DFT results

Calculations on the point defect Co_Si in ZnSiO3 in No. 72 (1 in 8) with AM05 yield a calculated widest gap near the Fermi level of 1.388 eV and a calculated gap between filled and empty levels of 0.598 eV.

With HSE06, we obtain for Cr substituting for Fe in FeCo2NiB4 in Pm (1 in 4) a substitution energy of 0.24 eV.

With r2SCAN, we obtain for PbCd3Se2S2 in Cm a hole mass (harmonic mean over directions) of 0.917 m_e, a shear modulus (Hill average) of 11.16 GPa, a Young's modulus (Hill average) of 30.38 GPa, an energy of mixing from PbCd3S4 and PbCd3Se4 in the Cm structure of -9.785 meV/atom, a Poisson's ratio (Hill average) of 0.362 and a longitudinal speed of sound in a polycrystal of 3.011 km/s.

Calculations on Y4N2STe2 (010) in No. 12 (7.9 Å film) with PET-MAD-S 1.6 (machine-learned potential) yield a surface energy of 1.00 J/m2.

With r2SCAN, we obtain for Cu2MgSiTe2S2 in No. 31 an energy of mixing from MgCu2SiS4 and MgCu2SiTe4 in the Pmn21 structure of 54.27 meV/atom.

With PBEsol, we obtain for anatase TiO2 (101) in No. 141 (10.5 Å film) an ionization energy of 7.52 eV. In experiments on the (101) surface of TiO2 (I41/amd), the ionisation energy is 8.07 eV ((101) face, photoelectron spectroscopy).

Calculations on La3NPBi (110) in No. 11 (7.7 Å film) with HSE06 yield an electron affinity of 2.79 eV.

Calculations on ZnLa2Ca in No. 99 with HSE06 (remark: doubtful: it includes the strain energy of another functional's geometry) yield a formation energy of -0.10 eV/atom.